{"formula": "HgZn3S3Se", "sg": "R3m", "case": "neutral Se vacancy (next to 4 Zn), 48-atom cell", "xc": "BLYP", "calculated maximum bandgap in the neighbourhood of the Fermi energy [eV]": 0.728, "calculated ε(lowest unoccupied) − ε(highest occupied) [eV]": 0.728}
{"formula": "CsCuZrSe3", "sg": "Cmcm", "xc": "B1WC", "calculated maximum bandgap in the neighbourhood of the Fermi energy [eV]": 1.192, "calculated ε(lowest unoccupied) − ε(highest occupied) [eV]": 1.192}
{"formula": "paraelectric SbSI", "sg": "Pnma", "xc": "DD-r²SCANH", "calculated maximum bandgap in the neighbourhood of the Fermi energy [eV]": 2.414, "calculated ε(lowest unoccupied) − ε(highest occupied) [eV]": 2.414, "expt.": "band gap 1.9 eV (powder, room-temperature diffuse reflectance)"}
{"formula": "ScOBr", "case": "neutral vacant O site (Va_O) in a sheet, 24-site supercell", "xc": "DFT-HSE06", "calculated maximum bandgap in the neighbourhood of the Fermi energy [eV]": 2.359, "calculated ε(lowest unoccupied) − ε(highest occupied) [eV]": 2.170}
{"formula": "RbAgO2", "sg": "Cmcm", "xc": "DFT-HSE06", "calculated maximum bandgap in the neighbourhood of the Fermi energy [eV]": 2.823, "calculated ε(lowest unoccupied) − ε(highest occupied) [eV]": 2.823}
{"formula": "YCu3Se3", "sg": "R-3", "case": "Ni atom occupying a Cu lattice site (Ni_Cu), 1-in-12 replacement", "xc": "DFT-HSE06", "remark": "doubtful: a hybrid seldom loses a moment, so this one has probably kept a false state from its start", "calculated maximum bandgap in the neighbourhood of the Fermi energy [eV]": 1.493, "calculated ε(lowest unoccupied) − ε(highest occupied) [eV]": 0.000, "total magnetic moment per cell [Bohr magnetons]": 0.000, "max. atomic spin moment m_s [Bohr magnetons]": 0.000, "expt.": "undoped YCu3Se3 (trigonal, P-3): band gap 0.88 eV (thermal gap from conductivity)"}
{"formula": "Mg2Si2PAs3", "sg": "C2", "case": "Se substituting for P, 1 in 4", "xc": "DFT-HSE06", "calculated maximum bandgap in the neighbourhood of the Fermi energy [eV]": 1.603, "calculated ε(lowest unoccupied) − ε(highest occupied) [eV]": 0.000}
{"formula": "orthorhombic ZnSiN2", "sg": "Pna21", "case": "S atom occupying a N lattice site (S_N) (site 2 of 2), 1-in-16 replacement", "xc": "DFT-r2SCAN", "calculated maximum bandgap in the neighbourhood of the Fermi energy [eV]": 3.391, "calculated ε(lowest unoccupied) − ε(highest occupied) [eV]": 0.000}
{"formula": "NiBi2PtO6", "sg": "R3", "case": "neutral vacant O site (Va_O) (3-fold site), 30-site supercell", "xc": "DD-r²SCANH", "calculated maximum bandgap in the neighbourhood of the Fermi energy [eV]": 1.711, "calculated ε(lowest unoccupied) − ε(highest occupied) [eV]": 1.711, "total magnetic moment per cell [Bohr magnetons]": 6, "max. atomic spin moment m_s [Bohr magnetons]": 1.698}
{"formula": "MgCd4S3Te2", "sg": "I-4m2", "case": "neutral vacant Te site (Va_Te), 30-site supercell", "xc": "r²SCAN+D3(BJ)-ATM", "calculated maximum bandgap in the neighbourhood of the Fermi energy [eV]": 1.410, "calculated ε(lowest unoccupied) − ε(highest occupied) [eV]": 1.410}
{"formula": "MgSb2P2O10", "sg": "P1", "case": "C atom occupying a P lattice site (C_P) (site 1 of 2), 1-in-6 replacement", "xc": "optB88-vdW", "calculated maximum bandgap in the neighbourhood of the Fermi energy [eV]": 1.542, "calculated ε(lowest unoccupied) − ε(highest occupied) [eV]": 0.144}
{"formula": "Mg2Cd2ZnS5", "sg": "Cm", "xc": "DFT (LDA)", "calculated maximum bandgap in the neighbourhood of the Fermi energy [eV]": 1.921, "calculated ε(lowest unoccupied) − ε(highest occupied) [eV]": 1.921}
{"formula": "InAl7P2As6", "sg": "Pm", "case": "Cd atom occupying an Al lattice site (Cd_Al) (site 6 of 7), 1-in-14 replacement", "xc": "DFT-HSE06", "remark": "doubtful: a missing or small moment may come from starting with too little spin, or none", "calculated maximum bandgap in the neighbourhood of the Fermi energy [eV]": 1.718, "total magnetic moment per cell [Bohr magnetons]": 0.000, "max. atomic spin moment m_s [Bohr magnetons]": 0.000}
{"formula": "LiScPb2O6", "sg": "R3", "case": "In atom occupying a Pb lattice site (In_Pb) (site 1 of 2), 25% In doping", "xc": "DFT-PBEsol", "remark": "doubtful", "calculated maximum bandgap in the neighbourhood of the Fermi energy [eV]": 1.194}
{"formula": "In4Al3N7", "sg": "I-4m2", "xc": "DFT-HSE06", "calculated maximum bandgap in the neighbourhood of the Fermi energy [eV]": 1.859, "calculated ε(lowest unoccupied) − ε(highest occupied) [eV]": 1.859}
{"formula": "4H-SiC", "case": "Pb atom occupying a Si lattice site (Pb_Si) (site 1 of 2), 1-in-36 replacement", "xc": "DFT-HSE06", "calculated maximum bandgap in the neighbourhood of the Fermi energy [eV]": 3.016, "calculated ε(lowest unoccupied) − ε(highest occupied) [eV]": 3.016, "expt.": "undoped SiC (4H polytype, P63mc): band gap 3.26 eV"}
{"formula": "HfZr2S3Se3", "case": "sheet", "xc": "DFT-HSE06", "calculated maximum bandgap in the neighbourhood of the Fermi energy [eV]": 1.513, "calculated ε(lowest unoccupied) − ε(highest occupied) [eV]": 1.513}
{"formula": "alpha-MoO3", "case": "vanadium atom occupying a Mo lattice site, 25% V doping", "xc": "DFT (LDA)", "remark": "doubtful: the moment doesn't fit the electron count, so bands are partly filled on this k-mesh", "calculated maximum bandgap in the neighbourhood of the Fermi energy [eV]": 0.975, "calculated ε(lowest unoccupied) − ε(highest occupied) [eV]": 0.000, "expt.": "undoped MoO3 (Pnma): band gap 2.9 eV (direct)"}
{"formula": "CsLaPbF6", "sg": "P3", "case": "neutral Li in an interstitial position (Li_i), 27-site supercell", "xc": "DFT-HSE06", "remark": "doubtful: a hybrid seldom loses a moment, so this one has probably kept a false state from its start", "calculated maximum bandgap in the neighbourhood of the Fermi energy [eV]": 4.795, "calculated ε(lowest unoccupied) − ε(highest occupied) [eV]": 0.000, "total magnetic moment per cell [Bohr magnetons]": 0.000, "max. atomic spin moment m_s [Bohr magnetons]": 0.000}
{"formula": "Ba3W2O9", "sg": "R-3c", "case": "Sb atom occupying a W lattice site (Sb_W), 1-in-4 replacement", "xc": "DD-RSH-CAM", "calculated maximum bandgap in the neighbourhood of the Fermi energy [eV]": 4.298, "calculated ε(lowest unoccupied) − ε(highest occupied) [eV]": 1.875, "total magnetic moment per cell [Bohr magnetons]": 1, "max. atomic spin moment m_s [Bohr magnetons]": 0.332}
{"formula": "InGa7P8", "sg": "I-4m2", "xc": "GW (G0W0 from r²SCAN)", "calculated maximum bandgap in the neighbourhood of the Fermi energy [eV]": 2.221, "calculated ε(lowest unoccupied) − ε(highest occupied) [eV]": 2.221}
{"formula": "SnSi7Ge8", "sg": "Amm2", "case": "neutral Sn antisite on the Si site (Sn_Si) (site 3 of 4), 48-site supercell", "xc": "CAM-B3LYP", "calculated maximum bandgap in the neighbourhood of the Fermi energy [eV]": 3.625, "calculated ε(lowest unoccupied) − ε(highest occupied) [eV]": 3.625}
{"formula": "Ga3AlN4", "sg": "I-42m", "xc": "DD-r²SCANH", "calculated maximum bandgap in the neighbourhood of the Fermi energy [eV]": 4.122, "calculated ε(lowest unoccupied) − ε(highest occupied) [eV]": 4.122, "expt.": "Ga3AlN4 (alloy, P63mc): band gap 3.95 eV (film, 106 nm, 300 K, spectroscopic ellipsometry)"}
{"formula": "In4Al3Sb7", "sg": "Cm", "xc": "DFT-HSE06", "calculated maximum bandgap in the neighbourhood of the Fermi energy [eV]": 0.875, "calculated ε(lowest unoccupied) − ε(highest occupied) [eV]": 0.875}